First-principles data

| Crystal | Space group | Case | Functional | Remark | Result | observed |
|---|---|---|---|---|---|---|
| Al1 Hf1 Ir1 Mg1 | F-43m | - | BEEF-vdW | without LO-TO splitting | top zone-centre optical mode 333 cm-1 | - |
| MgFeNi2C | P4/mmm | -1.5% uniaxial strain along [100], other dimensions held | DFT (PBEsol) | without LO-TO splitting | top zone-centre optical mode 656 cm-1 | - |
| ordered Mg0.75Zn0.25O | P4/mmm | - | DD-RSH-CAM | - | calculated bandgap energy 6.38 eV | - |
| Zn5Ga2S8 | I-4m2 | - | r2SCAN meta-GGA | - | density 3.972 g cm⁻³; mean NN distance 2.291 Å; a 7.572 Å; c lattice constant 10.54 Å; ⟨dNN⟩ (Ga site, 4-fold coordination) 2.301 Å | - |
| strontium hafnium oxide | R-3 | -1% (0001) biaxial strain | r2SCAN meta-GGA | without LO-TO splitting | top zone-centre optical mode 677 cm-1 | - |
| Au4 Mn1 Ti1 | C2/m | - | optPBE-vdW | - | calculated bandgap energy 0.00 eV | - |
| Cu1 Ga1 Mg2 Te4 | I-42m | - | MS2 | - | calculated bandgap energy 1.18 eV | - |
| Mo1 Nb1 Rh1 Ta1 | P4mm | - | PET-OMat-S (machine-learned potential) | - | G_Hill 70.32 GPa; E_Hill 190.1 GPa; elastic stiffness constant C11 315.1 GPa; elastic stiffness constant C12 185.6 GPa; elastic stiffness constant C13 149.9 GPa; elastic stiffness constant C33 323.9 GPa | - |
| Cs2 I2 O1 Rb2 | I4/mmm | - | r2SCAN+D3(BJ)-ATM | - | low-frequency dielectric constant 6.5 | - |
| Ga2 Ge1 Rb2 Si1 | P-6m2 | +3% (0001) biaxial strain | HSE06 hybrid DFT | - | lowest ω_opt(Γ) (< 0 if imaginary) 41.52 cm-1 | - |
| As1 Ca2 Rb2 Sb1 | P4mm | - | r2SCAN meta-GGA | doubtful | harmonic mean of the directional hole effective masses 3.937 m0 | - |
| Cd3 Mg3 Se5 Te1 | P3m1 | -1.6% strain applied along the [0001] axis | HSE06 hybrid DFT | - | calculated lowest direct band-gap energy E_dir 1.444 eV; E_strain 1.247 meV/atom; σ_uniaxial (tensile > 0) -0.856 GPa | - |
| cubic barium silicide | - | +1% (111) biaxial strain | r2SCAN meta-GGA | - | E_strain 2.116 meV/atom; avg. in-plane stress (+ = tension) 1.296 GPa | - |
| Bi1 Br1 Te1 | P3m1 | - | RPA@r2SCAN | - | enthalpy of formation -0.57 eV/atom | formation enthalpy = -127.2 kJ/mol (298 K, from decomposition vapour pressure data) |
| Ge1 Ir2 Zn1 | P4/mmm | - | DFT (PBEsol) | - | enthalpy of formation -0.18 eV/atom | - |
| Cd2 Mg3 S3 Se2 | R3m | - | DFT (PBEsol) | - | elastic stiffness constant C13 38.40 GPa; elastic stiffness constant C33 82.62 GPa; elastic stiffness constant C44 14.34 GPa; Hill-averaged Poisson ratio 0.362; longitudinal sound velocity vl (polycrystalline) 4.527 km/s; polycrystalline transverse sound velocity 2.106 km/s | - |
| AuAlS2 | C2 | - | DFT (PBEsol) | - | enthalpy of formation -0.65 eV/atom | - |
| Bi1 Sb1 Se1 Te2 | C2/m | - | r2SCAN+D3(BJ) | - | harmonic mean of the directional hole effective masses 0.144 m0 | - |
| hexagonal magnesium boronitride | - | -0.5% (11-20) biaxial strain | vdW-DF2 | - | calculated lowest direct band-gap energy E_dir 1.441 eV | - |
| CuPt-ordered Ga2SbAs | R3m | 1 + 1 superlattice | r2SCAN meta-GGA | - | mean atomic volume 25.8 Å^3/atom | - |
| As1 Au1 Ca1 Sr1 | F-43m | - | r2SCAN meta-GGA | - | elastic stiffness constant C44 18.10 GPa; Hill-averaged Poisson ratio 0.274; longitudinal sound velocity vl (polycrystalline) 3.671 km/s; polycrystalline transverse sound velocity 2.048 km/s; Debye temperature ΘD from the average sound velocity 230.1 K | - |
| AgSn2 | Fm-3m | -1.6% biaxial strain in the (111) plane | r2SCAN meta-GGA | - | lowest ω_opt(Γ) (< 0 if imaginary) 72.00 cm-1 | - |
| Ca4 Mg2 S1 Se5 | C2/m | - | DFT (PBEsol) | - | mean clamped-ion dielectric constant 6.012; directionally averaged long-wavelength refractive index 2.452 | - |
| H6 K2 Sn1 | P-3m1 | - | PET-OMat-S+D3(BJ) (machine-learned potential) | - | elastic stiffness constant C44 12.11 GPa; Hill-averaged Poisson ratio 0.228; longitudinal sound velocity vl (polycrystalline) 3.775 km/s; polycrystalline transverse sound velocity 2.242 km/s; Debye temperature ΘD from the average sound velocity 307.5 K | - |